Simulation summary

Compound; Space group; System; Theory; Remark; Electron affinity [eV]; observed
AuBa2P; Fm-3m; (110) surface plane, t_film = 16.5 Å; HSE03; -; 2.29; -
CdTe; Pnma; (110) surface, 7.9 Å film; PBEsol+D3(BJ); -; 3.66; CdTe (F-43m): electron affinity 4.5 eV (300 K)
BaZn2Bi2; P-3m1; (10-11) surface, 3.6 Å film; r2SCAN+SOC; -; 3.53; -
Cl3FK2V; Immm; (010) surface plane, t_film = 4.9 Å; DFT-PBEsol; not the ground state; 2.34; -
Ge2Sn; C2/m; (100) surface plane, H-capped slab of thickness 12.6 Å; DFT-r2SCAN; -; 4.00; -
Br2K4O; I4/mmm; (100) surface plane, t_film = 10.2 Å; r2SCAN+D4; -; 1.20; -
N2OTi2; Cmc2_1; (010) surface plane, t_film = 6.0 Å; DFT-r2SCAN; -; 2.50; -
Ga2STe2; Imm2; (100) surface plane, t_film = 8.2 Å; DFT-HSE06; -; 3.68; -
Mg2O4Si; Fddd; (010) surface plane, t_film = 7.0 Å; DFT-PBEsol; -; 3.78; -
Bi3ScSe6; P2_1/m; (010) surface plane, t_film = 6.0 Å; DFT-HSE06; -; 4.10; -
VPtSe4; -; sheet; DFT-HSE06; doubtful; 4.54; -
HfS4Sn; P2_1/m; ultrathin sheet, 1 ML; DFT-PBEsol; -; 5.22; -
Ga8Se5Te3; -; point defect As_Se (site 1 of 5) in a sheet, As doping level: 10%; HISS; doubtful; 5.13; -
S3Sc2; Fddd; (010) surface plane, t_film = 7.7 Å; vdW-DF3-opt1; -; 4.53; -
BaS3V; Cmc2_1; (010) surface plane, t_film = 5.7 Å; DFT-r2SCAN; doubtful: this method may have relaxed the cell to another structure than the given one; 3.07; -
AgI2Tl; I4/mcm; (100) surface plane, t_film = 4.1 Å; DFT-PBEsol; -; 3.56; -
W2S3Se; P21/m; sheet, 2 layers; vdW-DF; -; 3.87; -
ZrTi2Se6; -; neutral Ti vacancy in a sheet, 27-atom cell; vdW-DF2; doubtful; 5.42; -
MgO5Zn4; Immm; (010) surface plane, t_film = 6.4 Å; DFT (LDA); doubtful: the cell isn't fully relaxed; 4.08; Zn0.8Mg0.2O (P63mc): electron affinity 3.7 eV (film, UPS and UV-vis Tauc gap)
F6SrTe; C2/m; (100) surface plane, t_film = 13.4 Å; DFT-HSE06; -; 2.26; -
Si2Te2I; P-1; sheet, 2 layers; PBEsol+D3(BJ); -; 3.11; -
KHgSe; C2/m; (001) surface, 7.2 Å film; WC; -; 2.43; -
PtSe6SnV; Cm; ultrathin sheet, 1 ML; DFT (LDA); doubtful; 5.10; -
InGaAlP3; Cc; (010) surface, 5.9 Å film; WC; -; 4.51; -